DFT results

Q: What does MACE-MPA-0 (machine-learned potential) give for Cu2Au4Ba3 (C2/m) (remark: without LO-TO splitting)?
A: The top zone-centre optical mode is 137 cm-1.

Task: estimate the DFT-HSE06 result for the (10-10) surface of Pd3AgCu2 (P-3m1) (9.4 Å film) (remark: doubtful: it includes the strain energy of another functional's geometry).
Answer: E_surf 1.37 J/m²

Q: What does r2SCAN+SOC give for the V(Ca)⁰ defect in GaZn3Pt4Ca2 (P-4m2) (30-atom supercell, referenced to the pure elements) (remark: doubtful: it includes the strain energy of another functional's geometry)?
A: The formation energy is 3.75 eV.

Q: What does AM05 give for the (101) surface of Ruddlesden-Popper Fe2Sr3O6 (t_film = 3.7 Å) (remark: not the ground state)?
A: The magnetic moment per atom is 0.91 μ_B/atom.

Q: What does HISS give for a (100) thin film of AlZn2Mg2 (~13 Å thick, indexed on the ordered crystal's axes, outermost Mg replaced by In)?
A: The work function φ is 4.35 eV.

Q: What does DFT-PBEsol give for the (100) surface of W2SrBaO8 (I-4m2) (t_film = 11.8 Å)?
A: The electron affinity χ is 2.86 eV.

Task: estimate the DFT-r2SCAN result for NbScSi (P4/nmm).
Answer: lattice constant a 3.895 Å, c-axis lattice parameter 7.349 Å, calculated density 4.942 g cm⁻³, average nearest-neighbour interatomic distance 2.763 Å and minimum interatomic distance 2.725 Å

Q: What does HSE12 give for the (10-10) surface of Mg2Ge (P-62m) (t_film = 12.3 Å)?
A: The DOS near EF (about ±0.2 eV) is 0.174 states/eV per atom.

Q: What does r2SCAN+rVV10 give for the (010) surface of Sn2Al2GaRhSc3 (Amm2) (t_film = 17.9 Å)?
A: The E_surf is 1.25 J/m².

Q: What does DFT-PBEsol give for SnInCu2 (Pmmn)?
A: The lowest q = 0 optical phonon frequency ν_opt (minus sign if imaginary) is 43.47 cm-1.

Q: What does PET-OMAD-S (machine-learned potential) give for the (100) surface of CaSr2Ba3 (Cmmm) (t_film = 9.9 Å)?
A: The E_surf is 0.25 J/m².

Task: estimate the DFT-PBEsol result for Ag substituting for Co in FeCo2Ga (Fm-3m) (1 in 16).
Answer: DOS near EF (about ±0.4 eV) 0.571 states/eV per atom, spin polarisation in the vicinity of the Fermi level -27.70 %, net spin magnetic moment per cell 39.72 μB and largest atomic spin magnetic moment 2.780 μB

Task: estimate the vdW-DF3-opt1 result for Pd substituting for Au (next to 8 Au and 4 Cu) in Au4Cu (I4/mmm) (1 in 20) (remark: doubtful: the k-mesh, or the interpolation on it, may be too coarse).
Answer: DOS near EF (about ±0.4 eV) 0.271 states/eV per atom

Task: estimate the BEEF-vdW result for VNb7 (I4/mmm).
Answer: DOS near EF (about ±0.4 eV) 1.508 states/eV per atom

Task: estimate the DFT-r2SCAN result for the Nb(Co) defect in Co3Si (P6_3/mmc) (1/18 substitution).
Answer: DOS near EF (about ±0.4 eV) 1.010 states/eV per atom

Task: estimate the mBEEF result for the (001) surface of In2PdLa (Cmcm) (t_film = 11.2 Å).
Answer: work function φ 3.96 eV

Task: estimate the DFT-PBEsol result for MoNb3CN2 (Immm) (remark: without LO-TO splitting).
Answer: top zone-centre optical mode 704 cm-1

Task: estimate the DFT-r2SCAN result for the W(Co) defect in delafossite CoPdO2 (x_W = 25%).
Answer: lattice constant a 2.882 Å, c-axis lattice parameter 18.28 Å, mean distance between the dopant and its 6 nearest neighbours 1.979 Å and volume change per atom 7.105 %

Task: estimate the r2SCAN+SOC result for 3R-CuCNS.
Answer: calculated largest energy gap near the Fermi level 2.354 eV and calculated E_LUMO − E_HOMO 2.354 eV
In the lab, CuCNS (R3m) shows a band gap of 3.6 eV (beta, hexagonal (rhombohedral), powder, UV-visible absorption).

Q: What does DFT-PBEsol give for the (111) surface of CdO (Pm-3n) (t_film = 5.4 Å)?
A: The electron affinity χ is 4.66 eV.

Task: estimate the DFT-r2SCAN result for SrPdSi (P213).
Answer: DOS near EF (about ±0.4 eV) 0.278 states/eV per atom

Q: What does DFT-HSE06 give for the (100) surface of MnY2AsO8 (I-4m2) (t_film = 7.1 Å)?
A: The valence band maximum below the vacuum level is 7.71 eV.

Task: estimate the r2SCAN+SOC result for the (110) surface of GaPtGe (F-43m) (t_film = 6.3 Å).
Answer: E_surf 1.06 J/m²

Q: What does MVS give for the (11-20) surface of AuSb (R-3m) (t_film = 6.1 Å)?
A: The calculated energy gap is 0.00 eV.

Q: What does DFT-PBEsol give for the V(Rb)⁰ defect (6-fold site) in NiRb4O4 (C2/m) (36-atom supercell, referenced to the pure elements)?
A: The formation energy is 2.18 eV.

Task: estimate the HSE06+D3(BJ) result for Sn4TiS9Se (P1).
Answer: calculated largest energy gap near the Fermi level 0.885 eV and calculated E_LUMO − E_HOMO 0.885 eV

Task: estimate the DFT-PBEsol result for OsRb2F2Br4 (C2/m).
Answer: calculated E_LUMO − E_HOMO 0.297 eV

Task: estimate the LAK result for Hf3ScN4 (Pm-3m).
Answer: calculated energy gap 0.00 eV

Task: estimate the PET-OMat-S (machine-learned potential) result for the (010) surface of InSn5 (Cmmm) (14.4 Å film).
Answer: E_surf 0.27 J/m²

Task: estimate the PBEsol+DMFT result for the In(Mn) defect in Heusler GaMnCo2 (1/8 substitution).
Answer: maximum PM-phase persistent d-shell moment 3.348 μB and largest instantaneous d-shell magnetic moment 3.549 μB

Task: estimate the PET-OMat-S (machine-learned potential) result for Al4AuCuCo4Ir2Mn4 (I-42m).
Answer: formation enthalpy -0.37 eV per atom

Q: What does DFT-r2SCAN give for the (110) surface of ScCuSnS3 (Cmc21) (10.8 Å film)?
A: The electron affinity χ is 3.71 eV.